1. MgSnN2 in R3m, on the lattice of MgGeN2: HSEsol calculated band-gap energy 1.25 eV [experiment: unstrained MgSnN2 (alloy, Fm-3m): band gap = 2.3 eV]
2. MoO₆Re in P2₁/m, keeping the WMoO₆ lattice: PBE electronic DOS in a window of about ±0.4 eV centered on the Fermi energy 0.225 states/eV per atom
3. BGaN₂ in P3m1, (0001) plane strained biaxially by +1.6%, remaining dimensions unchanged: r2SCAN E(ε) − E(0) 7.165 meV atom⁻¹, mean in-plane stress σ∥ (positive = tensile) 8.543 GPa
4. Al₂NiRu in Pmn2₁: MACE-MPA-0 (machine-learned potential) (remark: doubtful: it relaxed to a cell whose proportions differ from the given one's by over 8%) lowest q = 0 optical phonon frequency ν_opt (minus sign if imaginary) 48.04 cm⁻¹
5. MgZnO2 in P3m1: LDA ΔHf -2.35 eV per atom
6. Cu₃Mn₂NiO₆ in C2/m: r2SCAN highest spin magnetic moment among all atomic sites 3.580 μ_B
7. BiCuO₂ in Pnma: PBEsol ΔHf -0.77 eV per atom
8. NbW₃ in P2/m: WC calculated band-gap energy 0.00 eV
9. Hf₄S₄SeTe₃, two-dimensional crystal, keeping the Ti₄S₄Te₃Se lattice: LDA mean distance to the closest neighbouring atom 2.564 Å, vertical height h between the lowest and highest atoms 3.489 Å, average distance from the Hf site to its first coordination shell 2.590 Å
10. PdRuSi₂ in P2₁: PBEsol ΔHf -0.65 eV per atom
11. molybdomenite (O₃PbSe), (001) plane strained biaxially by +1.6%, remaining dimensions unchanged: HSE06@PBE calculated lowest direct bandgap 3.845 eV [experiment: unstrained O3PbSe (P21/m): band gap = 3.17 eV]
12. C₄GeSi₅ in Imm2: PET-OMat-S (machine-learned potential) θD from the mean sound velocity 849.3 K